| crystal | space group | case | functional | volume per atom [Å^3/atom] | observed |
|---|---|---|---|---|---|
| Au-Mg compound Au₃Mg | I4/mmm | -1% axial strain in the [001] direction | MACE-MPA-0 (machine-learned potential) | 18 | unstrained Au3Mg (Cmcm): volume = 16.92 Å³/atom (diffraction) |